When a 2D slab of Sc<sub>2</sub>Te<sub>3</sub> (scandium(III) telluride) is calculated with r2SCAN, the hole conductivity effective mass (directional harmonic mean) is 0.198 mₑ. We ran PBEsol on InGa<sub>3</sub>O<sub>6</sub> [Cm] (+2.4% [001] uniaxial strain, lateral dimensions fixed) and found that its theoretical band gap is 1.37 eV. In the lab, (In0.25Ga0.75)2O3 (alloy) shows a band gap of 4.55 eV (film). When WSi2 [Fm-3m] is calculated with r2SCAN (remark: doubtful: it includes the strain energy of another functional's geometry), the ΔE relative to P6222 is 822.8 meV per atom. When CoAuGeSi [Pmn2<sub>1</sub>] (-1.2% (010) biaxial strain) is calculated with rev-vdW-DF2, the DOS within ~0.2 eV of E<sub>F</sub> is 0.366 states/eV per atom. We ran HSE06@PBE on wurtzite aluminum phosphide (under 4 GPa pressure) and found that its theoretical band gap is 2.65 eV. When AlP (F-43m) at ambient pressure is measured, the band gap is 2.42 eV (298 K). When 1T-titanium diselenide [P-3m1] (under 3 GPa pressure) is calculated with r2SCAN+D3(BJ), the theoretical band gap is 0.00 eV. In the lab, TiSe2 (P-3m1) at ambient pressure shows a band gap of 0.07 eV. When TaNbN2 [Pm] (-1% biaxial strain in the (001) plane) is calculated with PBE, the maximum first-shell Ta–neighbour separation r<sub>max</sub> is 2.236 Å and the (001) out-of-plane strain is 0.582 %. When alpha-aluminum is calculated with r2SCAN, the K<sub>0</sub> is 93 GPa. As measured, it has a bulk modulus of 72.2 GPa (300 K). When a 2D slab of SnWSe<sub>4</sub> is calculated with PBEsol, the work function Φ is 5.22 eV. When B2 AlRu (-3% [111] uniaxial strain, lateral dimensions fixed) is calculated with SevenNet-l3i5 (machine-learned potential), the strain energy is 12.09 meV per atom and the uniaxial stress (tension positive) is -10.19 GPa. We ran AM05 on Re<sub>2</sub>MoO<sub>9</sub> [P-3m1] and found that its formation energy from the elements is -1.76 eV per atom. When W<sub>3</sub>Mo<sub>2</sub>Si<sub>10</sub> [Fmmm] (uniaxial strain ε = +4.5% along [100]) is calculated with PBEsol, the maximum first-shell Mo–neighbour separation r<sub>max</sub> is 2.690 Å and the average transverse strain is -0.530 %. When a 2D slab of PbCl<sub>2</sub> (lead chloride) (uniaxially strained by +0.5% along a shortest lattice vector) is calculated with HSE06, the E<sub>vac</sub> − E<sub>VBM</sub> is 7.92 eV. When HfNiSi [F-43m] (-2.25% (001) biaxial strain) is calculated with PET-OMat-S (machine-learned potential), the lowest optical phonon frequency at Γ (imaginary shown as negative) is 246.4 cm^-1. When Sc5InN6 [P-3m1] is calculated with MACE-MPA-0 (machine-learned potential), the K<sub>0</sub> is 184 GPa. When GaAlAsSb [P3m1] (uniaxial strain ε = +2.4% along [1-100]) is calculated with LDA, the strain energy is 3.913 meV per atom and the uniaxial stress (tension positive) is 2.130 GPa. We ran r2SCAN on Nb2CN [Pmmn] (+2% uniaxial strain along [001]) and found that its DOS within ~0.2 eV of E<sub>F</sub> is 0.402 states/eV per atom. When Zr<sub>4</sub>CN<sub>3</sub> [Cmmm] (under biaxial strain of +1.5% in the (001) plane, other dimensions fixed) is calculated with PBE, the DOS within ~0.2 eV of E<sub>F</sub> is 0.295 states/eV per atom, the strain energy is 9.433 meV per atom and the average of the two in-plane principal stresses (tension taken as positive) is 8.107 GPa. We ran SevenNet-l3i5 (machine-learned potential) on InGa<sub>2</sub>AlO<sub>6</sub> [Cm] (remark: without LO-TO splitting) and found that its highest optical phonon frequency at Γ is 762 cm^-1. We ran MACE-MPA-0+D3(BJ) (machine-learned potential) on wurtzite magnesium telluride (remark: without LO-TO splitting) and found that its highest optical phonon frequency at Γ is 255 cm^-1. We ran PET-OMat-S (machine-learned potential) on HfTa<sub>4</sub>NbC<sub>6</sub> [P3m1] (uniaxial strain ε = -1.2% along [11-20]) and found that its cell volume per atom is 11.4 Å³ per atom. When VF2 [P42/mnm] (+1% biaxial strain in the (001) plane) is calculated with PW91, the net spin moment is 1.00 Bohr magnetons per atom. When TiW<sub>3</sub> [Cmmm] is calculated with PBEsol, the cell volume per atom is 15.6 Å³ per atom. When Cd<sub>3</sub>Zn<sub>2</sub>S<sub>4</sub>Se [R3m] is calculated with r2SCAN, the hole conductivity effective mass (directional harmonic mean) is 0.449 mₑ.